DFT results

ZnNaP [P4/nmm] by r2SCAN+rVV10 => density 3.60 g/cm³, energy above competing phases 13 meV/atom, cohesive energy 2.64 eV/atom
RhSrP [P63/mmc] by PBEsol => volume 20.9 Å³ per atom
In3Pd4Tm [R-3m] by PBE => volume 18.6 Å³ per atom
PdF4 [P41212] by r2SCAN => theoretical band gap 1.30 eV
ScAsO4 [I41/a] by PBE => volume 10.7 Å³ per atom
GeTe [Cmc21] by r2SCAN+rVV10 => volume 28.4 Å³ per atom; vs measured: GeTe (Fm-3m): volume 26.81 Å³/atom (diffraction)
RbSi2As2 [C2/m] by r2SCAN => theoretical least direct gap 1.58 eV
Mo3Se2S4 [Cmcm] by HSE06 => theoretical least direct gap 1.62 eV
β-Cu2P2O7 [C2/m] by vdW-DF3-opt2 => theoretical band gap 0.75 eV
Cu3ScS3 [R-3] by r2SCAN => electronic permittivity by r2SCAN 10.28
CaMg2N2 [P-3m1] by r2SCAN+rVV10 => density 2.99 g/cm³, energy above competing phases -56 meV/atom, cohesive energy 4.12 eV/atom
PtI2 [I41/a] by r2SCAN+rVV10 => density 7.85 g/cm³, cohesive energy 3.16 eV/atom; vs measured: PtI2 (P21/c): density 7.65 g/cm³; PtI2 (phase not stated): cohesive energy 2.87 eV per atom (heats of formation)
TaScSr2O6 [C2/m] by HSE06 => magnetic moment 0.00 μB per atom
AlSCl [Pmn21] by r2SCAN+rVV10 => volume 23.4 Å³ per atom
NiCuNaF6 [R3], transition: Curie by PBE+U linear response, mean field => mean-field Curie temperature by linear response 743 K
Sr2NH [R-3m] by PBE => density 3.94 g/cm³, energy above competing phases -36 meV/atom, cohesive energy 3.30 eV/atom
half-Heusler BiRhZr by PBE => magnetic moment 0.00 μB per atom
Fe2O3 [P-1] by r2SCAN+U => density 4.85 g/cm³, energy above competing phases 63 meV/atom; vs measured: Fe2O3 (hematite, R-3c): density 5.26 g/cm³ (from specific gravity)
TaMnBiO6 [P312] by r2SCAN => volume 12.6 Å³ per atom
Pb2NaSe3 [Immm] by r2SCAN => formation energy -0.75 eV per atom
Ga2NiEu [Cmcm] by r2SCAN+U, with Eu²⁺ and U = 5 eV => position of the lowest empty 4f level by r2SCAN+U 8.8 eV, position of the highest filled 4f level by r2SCAN+U -1.4 eV
Pb3As2O8 [C2] by r2SCAN => formation energy -1.45 eV per atom; vs measured: Pb3As2O8 (P21/c): formation enthalpy -1780.2 kJ/mol (298 K)
TaBiO4 [I41/a] by HSE06 => theoretical band gap 4.62 eV; vs measured: TaBiO4 (phase not stated): band gap 2.7 eV
NiNbGe [Pnma] by r2SCAN => bulk modulus 204 GPa